Computed values

Crystal, Space group, System, Method, Remark, Result, observed
Mg3Au, P63/mmc, -, SevenNet-l3i5 (machine-learned potential), -, volume 20.5 Å³/atom, volume = 19.72 Å³/atom (diffraction)
rocksalt lithium chloride, #225, -, r²SCAN, -, lattice constant a 5.113 Å; density 2.107 g/cm³; mean distance to the nearest neighbour 2.556 Å; mean distance from Cl to its 6 nearest neighbours 2.556 Å, "a = 5.14 Å (rock-salt, 323 K, salt in PDMS foam, dry N2, partly dehydrated, in situ XRD), density = 2.068 g/cm³ (rock salt, 295 K, X-ray density)"
B2NAs, C2/m, -, PBEsol, -, density of states within about 0.2 eV of the Fermi level 0.127 states/eV per atom, -
C15 YIr2, Fd-3m, "Zr substituting for Y, 25% Zr", optB86b-vdW, "doubtful: the average over energy may be far from the value at the Fermi level itself, and can even change the other way", density of states within about 0.4 eV of the Fermi level 0.756 states/eV per atom, -